Computed values

PBEsol run on CaMnOS [Cmc21], (100) surface, 7.5 Å film (remark: not the ground state) finished: net magnetic moment μ = 1.25 μB per atom
PBEsol+U run on Mg2NiO3(11-20) slab [P-3m1], 8.9 Å thick layer finished: valence band maximum below the vacuum level = 4.68 eV
r2SCAN run on americium oxychloride(101) slab [P4/nmm], 13.6 Å thick layer finished: net magnetic moment μ = 2.00 μB per atom
PBEsol run on NaLuPo2 [R-3m], (11-20) surface, 8.8 Å film finished: E_surf = 0.48 J/m^2
r²SCAN+SOC run on W5Mo3 [P4/mmm], (110) surface, 8.9 Å film (remark: doubtful) finished: average DOS within approximately ±0.2 eV of the Fermi level = 0.750 states/eV per atom
TPSS run on RbTlI2 [R-3m] (remark: doubtful) finished: hole effective mass (harmonic mean over directions) = 1.715 mₑ
LDA run on Co2Zr3Si4 [C2/m], Hf substituting for Zr (8-fold site), 16.7% Hf finished: average DOS within approximately ±0.4 eV of the Fermi level = 0.618 states/eV per atom
r2SCAN run on CrMo3C2N2(11-20) slab [P3m1], 4.2 Å thick layer finished: average distance from each atom to its closest neighbor = 1.989 Å, film thickness t from the outermost nuclear positions = 2.815 Å, minimum distance between any two atoms = 1.827 Å
MEAM (force field) run on Co3Cu [R-3m], (11-20) surface, 3.7 Å film finished: E_surf = 1.97 J/m^2
r2SCAN run on A15 iron finished: mean atomic volume = 12.0 Å³ per atom; vs lab value: Fe (Im-3m): volume = 11.77 Å³/atom (300 K, diffraction)
AM05 run on orthorhombic BaSi2 [Pnma], V substituting for Si (site 2 of 3), 1 in 16 finished: net magnetic moment of the simulation cell (spin only) = 3 μB, highest spin magnetic moment among all atomic sites = 2.285 μB
HSE03 run on NiTa2F12 [P-1], freestanding sheet, N = 2 layers finished: highest spin magnetic moment among all atomic sites = 1.809 μB
LDA run on V3Mn [Fm-3m] finished: average DOS within approximately ±0.2 eV of the Fermi level = 1.009 states/eV per atom, mean magnitude of the group velocity on the Fermi surface = 4.211 10⁵ m/s
PBEsol run on InSeO3F [P2_1/m] finished: effective mass of electrons = 0.59 mₑ
r2SCAN run on Ti4Ru5Ga [P4/mmm], (110) surface, 6.5 Å film finished: average DOS within approximately ±0.2 eV of the Fermi level = 0.776 states/eV per atom
r2SCAN run on Ca5Pd4Au(101) slab [P4/mmm], 13.7 Å thick layer finished: average DOS within approximately ±0.2 eV of the Fermi level = 0.439 states/eV per atom